According to Tersoff (force field), zincite (zinc oxide) (-0.5% strain applied along the [11-20] axis) has a lowest optical phonon at the zone centre (negative if imaginary) of 108.1 cm⁻¹. At the DFT-PBE level, CsAuSe in Cmcm, #63 (+1.2% strain applied along the [100] axis) (remark: without LO-TO splitting) shows a top optical phonon of 222 cm⁻¹. At the DFT-PBEsol level, V2O2Te in I41md shows a net moment of 0.56 μB per atom. At the DFT-PBE level, a two-dimensional (2D) nanosheet of ordered Ti0.5Zr0.5SSe (remark: doubtful) shows a density of states within about 0.2 eV of the Fermi level of 0.100 states/eV per atom. According to DFT-PBEsol, ordered CdSe0.5Te0.5 in R3m, #160 has a density of 5.747 g/cm³, a mean distance to the nearest neighbour of 2.681 Å, a lattice constant a of 4.451 Å and a mean distance from the Cd site to its 4 nearest neighbours of 2.727 Å. At the DFT-HSE06 level, ordered AlSb0.75As0.25 in Amm2, #38 (+0.8% isotropic strain within the (001) plane) shows a calculated band gap of 0.93 eV. According to DFT-PBEsol, LuNbO4 in P-4m2 (at 4 GPa) (remark: doubtful) has a mean electron mass of 0.57 electron masses. According to DFT-r2SCAN, SrGaSi2 in P4/mmm, #123 (at 0.5 gigapascals) (remark: doubtful) has a lattice constant c of 4.302 Å. According to DFT-PBE, MnO2 in P42nm has a lattice constant a of 4.438 Å, a lattice constant c of 2.870 Å, a density of 5.106 g/cm³ and a mean distance to the nearest neighbour of 1.870 Å. In experiments on MnO2 (pyrolusite (beta, rutile type), P42/mnm), the density is 5 g/cm³ (approximate value). According to DFT-PBEsol, NaZn2Ge2 in I4/mmm, #139 (-1% strain applied along the [001] axis) has a volume of 18.6 Å³ per atom. At the DFT (LDA) level, SnGe2C3 in Cc (P1 order) (remark: doubtful: it includes the strain energy of another functional's geometry) shows an energy relative to the Imm2 order of -2.137 meV/atom. According to DFT-PBEsol, Ba2ZrSnO6 in Fm-3m, #225 has a volume of 14.6 Å³ per atom. At the PET-OMat-S (machine-learned potential) level, PtNiGeSi in Pm, #6 shows a shear modulus (Hill average) of 57.18 GPa, a Young's modulus (Hill average) of 151.9 GPa, a Poisson's ratio (Hill average) of 0.328, a longitudinal speed of sound in a polycrystal of 4.691 km/s, a transverse speed of sound in a polycrystal of 2.373 km/s and an elastic Debye temperature of 324.9 K. According to DFT-r2SCAN, La4N3F3 in P2/m, #10 (biaxially strained by -4.5% in the (001) plane, cell otherwise fixed) has a mean electron mass of 0.68 electron masses. At the HSEsol level, chalcopyrite copper gallium diselenide (ε = +1% along [110], all other strain components zero) shows a calculated band gap of 1.21 eV. As measured, unstrained CuGaSe2 (I-42d) has a band gap of 1.6 eV. At the rev-vdW-DF2 level, ordered W0.5Mo0.5O3 in Amm2, #38 (-1.5% isotropic strain within the (001) plane) shows a longest distance from W to its first shell of neighbours of 1.927 Å and a strain normal to the (001) plane of 2.321 %. According to DFT-PBEsol, AgNbS3 in R3c, #161 has a lattice constant a of 6.339 Å, a lattice constant c of 16.92 Å, a density of 5.025 g/cm³ and a mean distance to the nearest neighbour of 2.364 Å. At the DFT-PBEsol level, sphene (calcium titanium silicate) in C2/c, #15 (+4.5% isotropic strain within the (100) plane) shows a longest distance from O to its first shell of neighbours of 1.935 Å and a strain normal to the (100) plane of -1.819 %. According to r2SCAN+rVV10, defect chalcopyrite CdAl2Te4 in I-4, #82 (-1.5% isotropic strain within the (001) plane) has a hole mass (harmonic mean over directions) of 0.300 m_e. According to PBE+D3(BJ), V3WS4Se4 in P-6m2, #187 has a density of states within about 0.4 eV of the Fermi level of 0.370 states/eV per atom, a spin polarisation near the Fermi level of -13.87 % and a largest spin moment on one atom of 0.777 μB. According to MACE-MPA-0 (machine-learned potential), Bi2O2Se in I4/mmm (remark: without LO-TO splitting) has a top optical phonon of 417 cm⁻¹. At the PBE+D3(BJ) level, ordered Ta0.5Nb0.5STe in P-6m2, #187 (-1.5% isotropic strain within the (0001) plane) shows a density of states within about 0.2 eV of the Fermi level of 0.932 states/eV per atom, an energy relative to the unstrained cell of 5.850 meV/atom and a mean in-plane stress, positive in tension of -2.419 GPa. At the MEAM (force field) level, omega-phase titanium shows a lowest optical phonon at the zone centre (negative if imaginary) of 65.38 cm⁻¹. According to GW (G0W0 from PBE), GeSi3 in R3m (+3% biaxial strain in the (0001) plane, other dimensions held) has a calculated band gap of 0.97 eV. According to PET-OMAD-S (machine-learned potential), Sc2InN3 in Immm has a volume of 11.6 Å³ per atom. At the DFT-PBE level, cubic gallium arsenide (+3% isotropic strain within the (001) plane) shows a volume of 24.7 Å³ per atom. When unstrained GaAs (F-43m) is measured, the volume is 22.59 Å³/atom (diffraction). At the DFT-PBEsol level, PtPdF8 in C2, #5 (-0.5% strain applied along the [100] axis) (remark: doubtful) shows a hole mass (harmonic mean over directions) of 3.382 m_e. At the DFT-PBE level, ordered Sn0.5Ge0.5O2 in Pmn21, #31 (+1% isotropic strain within the (010) plane) shows a volume of 11.2 Å³ per atom. At the DFT (LDA) level, zinc-blende boron phosphide shows a Poisson's ratio (Hill average) of 0.136, a Vickers hardness (empirical estimate) of 25.35 GPa, a longitudinal speed of sound in a polycrystal of 11.43 km/s, a transverse speed of sound in a polycrystal of 7.420 km/s and an elastic Debye temperature of 1077 K. Measurements on it find a Poisson's ratio of 0.19, a Knoop hardness of 3200 kgf/mm² (100 g load) and a Debye temperature of 985 K. According to WC, LiMg2Tl in Fm-3m, #225 has a density of states within about 0.2 eV of the Fermi level of 0.304 states/eV per atom and a mean Fermi velocity of 7.412 10⁵ m/s. According to DFT-PBE, Ga5ScN6 in P3m1 (on the lattice of Ga5AlN6) has a mean distance to the nearest neighbour of 1.948 Å and a mean distance from the Sc site to its 4 nearest neighbours of 2.024 Å. At the HSE06@PBE level, zirconium germanate in P-4m2, #115 (at 12 gigapascals) shows a calculated band gap of 2.79 eV.